First-principles data

Ag1 Ba1 Co1 In2 (I4mm); SevenNet-0 (machine-learned potential); formation energy -0.10 eV/atom
C1 F1 K1 O3 Sr1 (P-6m2); GGA-PBE; atomic volume 16.7 Å^3/atom; vs experiment: volume 16.07 Å³/atom (293 K, diffraction)